tetragonal BaCaAs in I4/mmm
functional: HSE06
theoretical bandgap: 0.00 eV

monoclinic Sc3InAlN5 in Cm, +3.6% biaxial strain in (100), no Poisson relaxation
functional: PBEsol
theoretical bandgap: 0.82 eV

tetragonal Hf5Zr2C7 in I4/mmm, -3% biaxial strain in (001), no Poisson relaxation
functional: PBEsol
average nearest-neighbor distance: 2.243 angstrom
smallest first-neighbour distance of carbon: 2.243 angstrom
first-shell C bond distance (max.): 2.325 angstrom

SnO (stannous oxide), two-dimensional structure
functional: r2SCAN
average electron effective mass: 0.96 m₀

Li2Fe3TeO8 in P63mc, +3% biaxial strain in the (0001) plane
functional: PBE
unit-cell edge length a: 6.134 angstrom
c-axis lattice parameter: 9.688 angstrom
density: 4.597 g cm⁻³
average nearest-neighbor distance: 1.978 angstrom
smallest first-neighbour distance of oxygen: 1.849 angstrom
first-shell O bond distance (max.): 2.163 angstrom

monoclinic CsLuAg8Sb4 in C2/m
functional: PBE
Cs-site bond length averaged over the 12 nearest neighbours: 3.625 angstrom

cubic KNaZn2F6 in Fm-3m, under uniaxial strain of -1.5% in the [001] direction
functional: LAK
remark: doubtful
hole effective mass (harmonic mean over directions): 1.147 m₀

GaAl2P3 in P3m1, -1.5% biaxial strain in the (11-20) plane, other dimensions held
functional: LDA
hole effective mass (harmonic mean over directions): 0.286 m₀

monoclinic MgZnO2 in Cm
functional: SevenNet-0 (machine-learned potential)
atomic volume: 12.4 Å³/atom

1T-palladium ditelluride
functional: CHGNet 0.3.0 (machine-learned potential)
remark: without LO-TO splitting
highest phonon wavenumber at q = 0 (without LO–TO splitting): 143 cm-1

monoclinic HfPtS4 in P2/m, under biaxial strain of -1.5% in the (100) plane
functional: optB86b-vdW
theoretical lowest direct band-gap energy E_dir: 0.922 eV

HfZrO4 in Cmmm, +1.5% biaxial strain in the (001) plane
functional: PBE0@PBE
theoretical bandgap: 6.28 eV

hexagonal NaSnN in P63mc
functional: PBEsol
low-frequency dielectric constant: 13.6

hexagonal SiO2 (silicon dioxide) in P6222, -3% biaxial strain in (0001), no Poisson relaxation
functional: Tersoff (force field)
strain energy E_s: 19.09 meV atom⁻¹
⟨σ_∥⟩ (tension positive): -7.440 GPa

cubic FeMo7 in Im-3m
functional: SevenNet-0 (machine-learned potential)
ΔE_f: 0.04 eV atom⁻¹

tetragonal LaOI (lanthanum oxide iodide) in P4/nmm
functional: HSE06
theoretical lowest direct band-gap energy E_dir: 4.778 eV
experimental value: optical gap 4.82 eV (powder, diffuse reflectance edge)